GGA-PBE run on UIr3B2 (P6/mmm) finished: average volume per atom = 13.6 Å³ per atom [measured: volume 13.24 Å³/atom (diffraction)]
r²SCAN run on Ba2CuIrO6 (I4/mmm) finished: average volume per atom = 13.3 Å³ per atom
r2SCAN+rVV10 run on SiOI2 (Cmc2_1) finished: average volume per atom = 35.6 Å³ per atom
r²SCAN run on Fe4CuAl8 (I4/mmm) finished: average volume per atom = 12.5 Å³ per atom
r2SCAN+rVV10 run on EuH2P2O5 (Amm2) finished: average volume per atom = 13.3 Å³ per atom
r2SCAN+rVV10 run on K6LaSb3 (Cmc21) finished: average volume per atom = 38.6 Å³ per atom
HSEsol run on Li3TlI4 (I-42m) finished: average volume per atom = 32.7 Å³ per atom
r2SCAN+rVV10 run on TlMn3O6 (Cm) finished: average volume per atom = 14.1 Å³ per atom
r2SCAN+rVV10 run on IrSBr5 (P-1) finished: average volume per atom = 28.9 Å³ per atom
optB86b-vdW run on PbHgF4 (I4_1/amd) finished: average volume per atom = 15.9 Å³ per atom
r²SCAN run on Be4SiN4 (Cm) finished: average volume per atom = 7.5 Å³ per atom
GGA-PBE run on GeSi2O6 (I-42m) finished: average volume per atom = 19.6 Å³ per atom
r2SCAN+rVV10 run on RbMnFeSe3 (Ama2) finished: average volume per atom = 26.9 Å³ per atom
r2SCAN+U run on AgZnF3 (P4/mmm) finished: average volume per atom = 12.3 Å³ per atom [measured: AgZnF3 (Pm-3m): volume 11.77 Å³/atom (diffraction)]
r2SCAN+rVV10 run on AlSbBr6 (Cm) finished: average volume per atom = 34.0 Å³ per atom
r2SCAN+U run on AgNiPdF5 (Pm) finished: average volume per atom = 13.5 Å³ per atom
r2SCAN+U+rVV10 run on CoSc7I12 (R-3) finished: average volume per atom = 32.3 Å³ per atom
r²SCAN run on Cs12Ag6F19 (P21/m) finished: average volume per atom = 23.1 Å³ per atom
HSE06+D3 run on In2SnTe (I-42d) finished: average volume per atom = 34.6 Å³ per atom
r2SCAN+U run on FeVO3 (R-3) finished: average volume per atom = 10.1 Å³ per atom
r²SCAN run on Li2HfTaO4 (I-4m2) finished: average volume per atom = 9.6 Å³ per atom
r2SCAN+rVV10 run on SiH3Br (Cmc2_1) finished: average volume per atom = 17.0 Å³ per atom
r²SCAN run on PbF4 (R-3) finished: average volume per atom = 16.9 Å³ per atom [measured: PbF4 (I4/mmm): volume 14.48 Å³/atom (diffraction)]
HSEsol run on KSr4O4F (I4/m) finished: average volume per atom = 17.0 Å³ per atom